Calculated properties

formula	symmetry	case	theory	volume per atom [A^3/atom]	expt.
Ge5Sn	I-4m2	+0.75% uniaxial strain along [001]	DFT-PBE	26.1	-
ScInAl2O6	P-3m1	+1% strain applied along the [11-20] axis	DFT-PBEsol	10.7	-
C15 NaPt2	Fd-3m	-	DFT-PBE	18.1	volume 17.45 Å³/atom (diffraction)
Al4AsP3	P-43m	-	PBE+D3(BJ)	20.9	-